BaCuAlP₂ (space group No. 67) by r2SCAN with spin–orbit coupling → valence-band spin-splitting energy 0.00 meV, valence-band spin-splitting coefficient α 0.00 eV Å, spin splitting of the conduction band 0.00 meV, conduction-band spin-splitting constant α 0.00 eV Å
CsCa(NO₂)₃ (space group No. 146) by r2SCAN → electron DOS effective mass 10 m0, effective conduction band density of states (300 K) 8.3e+20 per cm³, E_CB2 − E_CB1 0.02 eV, hole mass 8.0 m0, hole DOS mass mdh 12 m0, 300 K effective density of valence-band states NV 1.1e+21 per cm³
monoclinic Pr₂SiO₄Te by r2SCAN → mean atomic volume 17.8 Å³ per atom [experiment: volume = 17.40 Å³/atom (diffraction)]
MgRuIrO₆ (space group No. 163), 99Ru Mössbauer effect by r2SCAN → Ru isomer shift relative to Ru metal -0.05 mm/s, eQV_zz(Ru) 0.37 mm/s, Vzz(Ru) 4.74 ×10²¹ V/m², Ru-site field-gradient asymmetry parameter 0.00
Ba₁₁Ir₄O₂₄ (space group No. 88) by HSE06 → calculated smallest valence-to-conduction band separation at the same k-point 0.99 eV
CeIn2WO8 (space group Cmmm) by r2SCAN → energy spacing of the two uppermost valence bands 0.02 eV
Fr₃Na₂F₅ (space group No. 139) by r2SCAN → average electron effective mass 0.39 m0
Pd13Ga5 (space group C2/m) by r2SCAN (remark: metallic, and in good metals electrons carry most of the heat) → Pugh's ratio B/G 3.18, longitudinal acoustic velocity 4.70 km s⁻¹, shear wave velocity 2.21 km s⁻¹, mean sound velocity vm 2.49 km s⁻¹, Debye temp. 303 K, minimum lattice thermal conductivity 0.85 W/(m K)
La2MnGa6 (space group Fm-3m) by r2SCAN → Vzz(La) 0.00 ×10²¹ V/m², Vzz(Mn) 0.00 ×10²¹ V/m², Vzz(Ga) -0.77 ×10²¹ V/m², Ga-site field-gradient asymmetry parameter 0.00, magnitude of the Ga quadrupole coupling constant 3.20 MHz, frequency of the uppermost Ga NQR line 1.60 MHz
Ag₅V₁₂O₃₂ (space group No. 8) by r2SCAN+U → shortest V–O bond length 1.60 Å, shortest Ag–O bond length 2.19 Å
Ca₃SbP (space group No. 63) by r2SCAN+rVV10 → mean Ca Bader volume 16.0 Å^3, mean Sb Bader volume 56.2 Å^3, mean P Bader volume 44.3 Å^3
Y₄CSeS₂ (space group No. 10) by r2SCAN → reflectance at 450 nm 22 %, reflectance at 550 nm 23 %, reflectance at 633 nm 20 %, reflectance at 650 nm 24 %